r2SCAN meta-GGA predicts that CaNbN2 in R-3m has an average volume per atom of 12 Å3/atom.
LDA predicts that ⅔ H + ⅓ I on Si(111) at +3% strain has a surface grafting energy of -0.273 eV per site, an ionization potential (IP) of 5.01 eV and an electron affinity of 4.73 eV.
r2SCAN meta-GGA gives Pd6As2P in I4/mmm a computed energy band gap of 0.0 eV.
r2SCAN meta-GGA predicts that H(i) in ErRh3B2 in P6/mmm (remark: 4f moments left out) has a binding energy of an extra hydrogen atom to the host lattice of -0.39 eV, a ΔV_rel(H_i) of 3.1 Å3 and a M_tot(host cell + one H atom) − M_tot(host cell) of 0.00 μ_B.
DFT (PBE) gives YOs2 in Fd-3m an enthalpy of formation of -0.3 eV atom⁻¹. In experiments on YOs2 (P63/mmc), the formation enthalpy is -74.4 kJ/mol (powder, direct synthesis calorimetry at 1473 K).
r2SCAN+rVV10, averaged at 300 K predicts that ZnAl2O(BO3)2 in R32 has an average effective mass of holes of 4.45 m₀.
r2SCAN+rVV10 predicts that the (312) face of Th2Mo in I4/mcm has a specific surface energy of 1.3 J/m².
DFT-LDA predicts that MgPdSn in F-43m has a magnetization M of 0.0 μ_B/atom.
HSE06 hybrid DFT predicts that CsNO2 in P2_1/c has a computed minimum vertical gap between the valence and conduction bands of 4.23 eV.
HSE06+D3 predicts that AlOBr in Pmmn has a computed minimum vertical gap between the valence and conduction bands of 5.98 eV, a ρ of 4.25 g/cm³ and a decomposition energy (negative if stable) of 56 meV per atom.
r2SCAN meta-GGA gives the (100) face of TmNiGe3 in Cmmm (spin-paired calculation) a specific surface energy of 1.1 J/m².
r2SCAN+rVV10 predicts that Tl5Se2Br in I4/mcm has a computed energy band gap of 0.4 eV.
r2SCAN+rVV10 gives the (110) face of Ti2OsAu2 in I4/mmm a work function φ of 4.7 eV.
r2SCAN meta-GGA predicts that the (001) face of SrLuPd2Ag in Pmmn has a specific surface energy of 0.7 J/m².
r2SCAN+rVV10 predicts that the (001) face of orthorhombic LaInO3 has a specific surface energy of 1.4 J/m².
r2SCAN with broken-symmetry determinants gives VV⁰ (side C) in cubic SiC at strain ε = (+2, +2, +2)% a singlet energy relative to the triplet of 0.084 eV.